DFT results

Formula  Symmetry  System  Theory  Remark  Result  experiment
InBPSb  Pmm2  -  DFT (PBEsol)  -  near-Fermi-level density of states (DOS, window half-width ≈ 0.2 eV) 0.436 states/eV per atom; avg. Fermi velocity vF 6.943 10⁵ m/s  -
diamond cubic Si  Fd-3m  -  DFT-LDA  -  cell volume per atom 19.6 Å³/atom  volume = 20.02 Å³/atom (298 K, diffraction)
molybdenum tungsten sulfide MoWS₄  P6̄m2, no. 187  (0001) biaxial strain, ε∥ = +2%, ε⊥ = 0  PBE+D3(BJ)  -  E_strained − E_unstrained 11.89 meV per atom; half-trace of the in-plane stress tensor (compression negative) 5.487 GPa  -
In₃GaSe₃S  P3m1, no. 156  biaxially strained by -2% in the (0001) plane  hybrid DFT (HSE06)  -  calculated bandgap 1.59 eV  -
CdZnS2  P3m1  -1% uniaxial strain along [0001]  DFT (PBEsol)  -  average transverse strain 0.317 %  -
NbMoS2Se2  P3m1  +1.6% biaxial strain in the (0001) plane, other dimensions held  PBE+D3(BJ)  -  average nearest-neighbor distance 2.487 Å; distance from selenium to the closest atom in its first coordination shell 2.551 Å; longest center-to-vertex distance in the Se coordination polyhedron 2.596 Å  -
O3-type NaCrS₂  R3̄m, no. 166  -  vdW-DF-cx  without LO-TO splitting  highest optical phonon frequency at Γ 325 cm-1  -
Ga3AlO6  Cm  -  PET-OMAD-S+D3(BJ) (machine-learned potential)  -  cell volume per atom 10.1 Å³/atom  -
hafnium chromium nitride Hf₃Cr₂N₅  R3̄m, no. 166  -  DFT (PBEsol)  -  net magnetization 0.38 Bohr magnetons per atom  -
Hg₂Mg₃S₄Se  R3m, no. 160  biaxially strained by +2% in the (0001) plane  DFT (PBEsol)  doubtful: the gap is so narrow that the bands may be inverted  hole eff. mass (directional harmonic avg.) 0.168 m_e  -
AsI₃  R3̄, no. 148  -  r2SCAN+D3(BJ)  -  hole eff. mass (directional harmonic avg.) 1.335 m_e  -
zinc-blende AlAs  F4̄3m, no. 216  -2% [111] uniaxial strain  GW (G0W0@PBE)  -  calculated bandgap 1.93 eV  unstrained AlAs (F-43m): band gap = 2.16 eV (approximate)
wurtzite GaN  P6₃mc, no. 186  (112̄0) biaxial strain, ε∥ = +3%, ε⊥ = 0  DFT (PBEsol)  without LO-TO splitting  highest optical phonon frequency at Γ 616 cm-1  unstrained GaN (P63mc): highest zone-centre phonon = 692 cm⁻¹ (300 K, inelastic x-ray scattering)
Na₂NiSiO₄  Pc, no. 7  -  PBE+U  -  E_f -2.30 eV/atom  -
indium telluride InTe  -  nanosheet, biaxial strain ε∥ = +1%  PET-OMat-S (machine-learned potential)  -  softest optical mode frequency at q = 0 (negative if unstable) 30.67 cm-1  -
WMoO6  -  sheet  hybrid DFT (HSE06)  -  calculated bandgap 1.12 eV  -